Calculated properties

formula, symmetry, system, functional, remark, result, lab value
ZrTiPt₂Si₂, "P4̄m2, #115", -, r²SCAN, -, calculated Eg 1.20 eV, -
YTeCl, "P4/nmm, #129", -, PET-OMat-S+D3(BJ) (machine-learned potential), -, B0 68 GPa, -
Zn₃HgS₂Se₂, "R3m, #160", -, MN15, -, calculated direct band gap 3.100 eV, -
LaAuPdGe₂, "I4̄m2, #119", -, r²SCAN, -, volume 20.1 Å³/atom, -
Ta2VCo2Ru, C2/m, -, rVV10, doubtful: it includes the strain energy of another functional's geometry, ΔEf -0.26 eV/atom, -
MgLa₂SiO₆, "I4/m, #87", +2.4% biaxial strain parallel to (001), r²SCAN, -, static relative permittivity 31.0, -
K₃AlP₂, "Ibam, #72", "(001)-plane biaxial strain: +2.4%, cell clamped out of plane", GGA-PBEsol, doubtful, "orientationally averaged electronic relative permittivity εr,∞ 6.127; n_avg (long-wavelength limit, mean over directions) 2.475", -
GaBP₂, "P3m1, #156", -, r²SCAN, -, effective mass of electrons 0.31 m_0, -
wurtzite ZnS, P63mc, +1.2% uniaxial strain along [11-20], GGA-PBEsol, -, calculated direct band gap 2.121 eV, "unstrained ZnS (2H, P63mc): band gap 3.91 eV (2 K, gap at Gamma)"
Hg2Zn3S2Se3, R3m, -, r²SCAN, -, lowest zone-center optical phonon frequency (negative if imaginary) 19.92 cm⁻¹, -
GeS₂, "Fdd2, #43", -, r²SCAN, -, volume 28.0 Å³/atom, volume 24.82 Å³/atom (diffraction)
KLiTe, "P6̄m2, #187", -, GGA-PBEsol, -, effective mass of electrons 0.25 m_0, -
NaLi2YP2, P-3m1, -, mBEEF, -, reciprocal of the direction-averaged inverse hole effective mass 0.345 m_0, -
CuAsS, "P3̄m1, #164", -, DFT-LDA, -, electronic density of states near the Fermi level (within about 0.2 eV) 0.266 states/eV per atom, -
La2PdCuZn4, Amm2, -, HSE, -, calculated Eg 0.00 eV, -
CdHgZn5S7, R3m, -, MACE-MPA-0+D3(BJ) (machine-learned potential), -, C44 19.68 GPa; Poisson's ratio (Voigt–Reuss–Hill average) 0.348; isotropic aggregate VP 4.609 km/s; polycrystalline transverse sound velocity 2.223 km/s; Debye temperature from elastic constants 269.2 K, -